Simulation summary

optB88-vdW run on orthorhombic SrRuO₃ (SRO) in Imma finished: mean density of states in a window of roughly ±0.4 eV centred on EF = 0.591 states/eV per atom, DOS spin polarization near EF = -12.69 %, largest on-site spin moment = 1.073 μ_B; vs observed: SrRuO3 (Pnma): ordered moment = 1.4 μB (for Ru, neutron powder diffraction)
r2SCAN+SOC run on tetragonal intermetallic Zr₂TiIn in P4/mmm finished: mean density of states in a window of roughly ±0.4 eV centred on EF = 1.046 states/eV per atom
DFT-PBEsol run on ZrRuPdGa in I-4m2, neutral Zr vacancy, 32-atom cell finished: mean density of states in a window of roughly ±0.4 eV centred on EF = 0.433 states/eV per atom
r2SCAN+D3(BJ)-ATM run on rhombohedral NaMo₆Se₈ (sodium molybdenum selenide) in R3̄ finished: mean density of states in a window of roughly ±0.4 eV centred on EF = 0.471 states/eV per atom
DFT-PBEsol run on tetragonal intermetallic MnIr₃Al₂ in P4/mmm, neutral V_Mn defect, periodic cell with 24 atoms finished: mean density of states in a window of roughly ±0.4 eV centred on EF = 0.450 states/eV per atom, DOS spin polarization near EF = 19.64 %, net magnetic moment of the simulation cell (spin only) = 3.131 μ_B, largest on-site spin moment = 3.115 μ_B
vdW-DF3-opt2 run on LaAg4Zn in F-43m, Zr substituting for La, 1 in 4 finished: mean density of states in a window of roughly ±0.4 eV centred on EF = 0.476 states/eV per atom
DFT-r2SCAN run on TiMo3Se8 in Pmm2, neutral Se vacancy (site 3 of 4), 48-atom cell finished: mean density of states in a window of roughly ±0.4 eV centred on EF = 0.353 states/eV per atom
DFT-HSE06 run on trigonal Ti₂Si (titanium silicide) in P31m, neutral Hᵢ defect, periodic cell with 27 atoms finished: mean density of states in a window of roughly ±0.4 eV centred on EF = 0.378 states/eV per atom
DFT-PBEsol run on hexagonal FeGe in P6/mmm, Ta substituting for Ge (site 2 of 2), 1 in 18 finished: mean density of states in a window of roughly ±0.4 eV centred on EF = 0.826 states/eV per atom, DOS spin polarization near EF = -52.70 %, net magnetic moment of the simulation cell (spin only) = 21.18 μ_B, largest on-site spin moment = 1.470 μ_B
SOGGA11 run on hexagonal intermetallic Ni₃InSn₅ in P6/mmm, neutral V_Sn defect (next to 6 Ni), periodic cell with 27 atoms finished: mean density of states in a window of roughly ±0.4 eV centred on EF = 0.587 states/eV per atom
SCAN run on trigonal ordered Sn₀.₁₂₅Ge₀.₂₅Si₀.₆₂₅ in P3m1 finished: mean density of states in a window of roughly ±0.4 eV centred on EF = 0.104 states/eV per atom
HSE06+D3(BJ) run on monoclinic Nb₂W₂S₃Se₅ in Pm finished: mean density of states in a window of roughly ±0.4 eV centred on EF = 0.301 states/eV per atom
BEEF-vdW run on tetragonal intermetallic Sc₂RuZn₄ in P4/nmm, Cd_Zn defect, substituted fraction x = 1/16 finished: mean density of states in a window of roughly ±0.4 eV centred on EF = 0.319 states/eV per atom
DFT-PBEsol run on TaVGe in P-62m, Ti substituting for V, 1 in 9 finished: mean density of states in a window of roughly ±0.4 eV centred on EF = 0.776 states/eV per atom, DOS spin polarization near EF = -6.09 %, net magnetic moment of the simulation cell (spin only) = 8.373 μ_B, largest on-site spin moment = 0.910 μ_B
SCAN run on L12 Pt3Ag in Pm-3m finished: mean density of states in a window of roughly ±0.4 eV centred on EF = 0.762 states/eV per atom
DFT-PBEsol run on trigonal ScMnGe (scandium manganese germanide) in P31m, neutral V_Sc defect, periodic cell with 27 atoms finished: mean density of states in a window of roughly ±0.4 eV centred on EF = 0.755 states/eV per atom, DOS spin polarization near EF = -27.24 %, net magnetic moment of the simulation cell (spin only) = 19.82 μ_B, largest on-site spin moment = 2.481 μ_B
DFT-PBEsol run on orthorhombic Nb₂IrPdSi₂ (niobium iridium palladium silicide) in Pmc2₁ finished: mean density of states in a window of roughly ±0.4 eV centred on EF = 0.496 states/eV per atom
vdW-DF-cx run on VRh3 in Pm-3m finished: mean density of states in a window of roughly ±0.4 eV centred on EF = 0.752 states/eV per atom
HSE12 run on Pt2Pd in I4/mmm, neutral Pd vacancy, 27-atom cell finished: mean density of states in a window of roughly ±0.4 eV centred on EF = 0.912 states/eV per atom
DFT-r2SCAN run on monoclinic intermetallic ZrTi₄Mn in C2/m, Ta_Zr defect, x_Ta = 25% finished: mean density of states in a window of roughly ±0.4 eV centred on EF = 0.899 states/eV per atom
r2SCAN+SOC run on cubic intermetallic CaAg in Pm3̄m finished: mean density of states in a window of roughly ±0.4 eV centred on EF = 0.646 states/eV per atom
mBEEF run on trigonal La₂RhPtP₂ (lanthanum rhodium platinum phosphide) in P3m1 finished: mean density of states in a window of roughly ±0.4 eV centred on EF = 0.414 states/eV per atom
DFT-r2SCAN run on orthorhombic intermetallic V₂Fe₃Pt₃ in Pmmm (remark: doubtful) finished: mean density of states in a window of roughly ±0.4 eV centred on EF = 0.599 states/eV per atom, DOS spin polarization near EF = -75.61 %, largest on-site spin moment = 3.048 μ_B
DFT-r2SCAN run on rhombohedral K₃Mn₂O₈ (potassium manganese oxide) in R3̄m finished: mean density of states in a window of roughly ±0.4 eV centred on EF = 0.373 states/eV per atom, DOS spin polarization near EF = 96.02 %, largest on-site spin moment = 0.455 μ_B
mBEEF run on trigonal intermetallic Pd₂Au₃In₃ in P31m, neutral Au_Pd defect, periodic cell with 24 atoms finished: mean density of states in a window of roughly ±0.4 eV centred on EF = 0.239 states/eV per atom
HISS run on trigonal HfTiN (hafnium titanium nitride) in P3m1, neutral V_Hf defect, periodic cell with 27 atoms finished: mean density of states in a window of roughly ±0.4 eV centred on EF = 0.478 states/eV per atom
N12 run on tetragonal YCo₉Si₂ (yttrium cobalt silicide) in I4₁/amd finished: mean density of states in a window of roughly ±0.4 eV centred on EF = 1.293 states/eV per atom, DOS spin polarization near EF = -34.61 %, largest on-site spin moment = 0.946 μ_B
DFT-HSE06 run on orthorhombic intermetallic Ta₄NbW₃Ir₂ in Amm2 finished: mean density of states in a window of roughly ±0.4 eV centred on EF = 0.494 states/eV per atom
DFT-r2SCAN run on cubic InCr₄CoSe₈ (indium chromium cobalt selenide) in F4̄3m, neutral Co_Se defect (next to 1 Co and 3 Cr), periodic cell with 28 atoms finished: mean density of states in a window of roughly ±0.4 eV centred on EF = 0.251 states/eV per atom, DOS spin polarization near EF = 39.63 %, net magnetic moment of the simulation cell (spin only) = 20.97 μ_B, largest on-site spin moment = 3.179 μ_B
DFT-HSE06 run on PdNb2Se6 in C2/m finished: mean density of states in a window of roughly ±0.4 eV centred on EF = 0.133 states/eV per atom
N12 run on Mg2Ir5CoB2 in P4/mbm, neutral H interstitial, 40-atom cell finished: mean density of states in a window of roughly ±0.4 eV centred on EF = 0.576 states/eV per atom, DOS spin polarization near EF = -30.17 %, net magnetic moment of the simulation cell (spin only) = 9.032 μ_B, largest on-site spin moment = 1.695 μ_B
vdW-DF-cx run on trigonal Y₉In₃O₂ (yttrium indium oxide) in P3̄m1 finished: mean density of states in a window of roughly ±0.4 eV centred on EF = 0.789 states/eV per atom